DFT results

formula & symmetry & case & method & volume per atom [Å³/atom] & measured \\
\hline
NbRhCu & I4mm, No. 107 & - & r²SCAN & 14.6 & - \\
CuSbF₆ (copper(I) hexafluoroantimonate) & R3̄, No. 148 & - & SevenNet-l3i5 (machine-learned potential) & 16.0 & - \\
MgAs₂O₆ & P3̄1m, No. 162 & -0.8% uniaxial strain along [11-20] & PBEsol & 10.0 & - \\
BaCa3S4 & Cmmm & - & r2SCAN+rVV10 & 25.3 & - \\
Ge₅S₃Se₂ & R3̄m, No. 166 & - & WC & 20.6 & - \\
L12 PtPd3 & Pm-3m & - & HSE06 & 14.9 & - \\
InGaSb2 & P3m1 & - & PBEsol & 31.6 & - \\
ScInN₂ & P3m1, No. 156 & -3% uniaxial strain along [1-100] & AM05 & 14.7 & - \\
Ga5N2Sb3 & Imm2 & - & SOGGA & 18.3 & - \\
Sc3InN4 & Pmmm & +2.4% biaxial strain in the (010) plane & PBEsol & 11.9 & - \\
AgLi₂LaP₂ & P3̄m1, No. 164 & - & r²SCAN & 18.2 & - \\
Ga₄SSe₃Te₂ & R3m, No. 160 & - & HSE06+D3(BJ) & 21.8 & - \\
HfScB₄ & P6/mmm, No. 191 & 1 + 1 superlattice & r²SCAN & 10.0 & - \\
Cd₂Zn₃S₂Se₃ & Imm2, No. 44 & - & CHGNet 0.3.0+D3(BJ) (machine-learned potential) & 23.5 & - \\
YMnAl₂ & Cmcm, No. 63 & - & HSE06 & 20.0 & - \\
InGe & Fd-3m & - & PBEsol & 22.0 & - \\
RbInO2 & R-3m & -1.5% uniaxial strain along [0001] & PBEsol & 15.2 & - \\
Mo2TaNbC4 & Pmmm & - & r2SCAN+SOC & 10.8 & - \\
Zr₂Pd₄ZnAl & P3̄m1, No. 164 & - & PBEsol & 16.7 & - \\
BaSrZn₂SiSn & P3m1, No. 156 & - & vdW-DF2 & 30.4 & - \\
HfZnNiAl & P6₃mc, No. 186 & - & MACE-MPA-0 (machine-learned potential) & 15.4 & - \\
TiVAlN & P-6m2 & - & MS2 & 12.3 & - \\
Ga₂S₃ (gallium(III) sulfide) & I4₁md, No. 109 & - & PBEsol & 24.0 & Ga2S3 (Cc): volume 21.34 Å³/atom (294 K, diffraction) \\
Ir2ZnGa & I4/mmm & - & SevenNet-l3i5 (machine-learned potential) & 14.1 & - \\